Compound, Symmetry, System, observed, Functional, Result
TaVO5, P21/m, "(010)-oriented surface, 9.3 Å film", -, r²SCAN, calculated VBM–CBM gap 1.51 eV
Sb2S3, Pnma, -, volume 24.16 Å³/atom (diffraction), PBE+D3(BJ), atomic volume 23.5 A^3/atom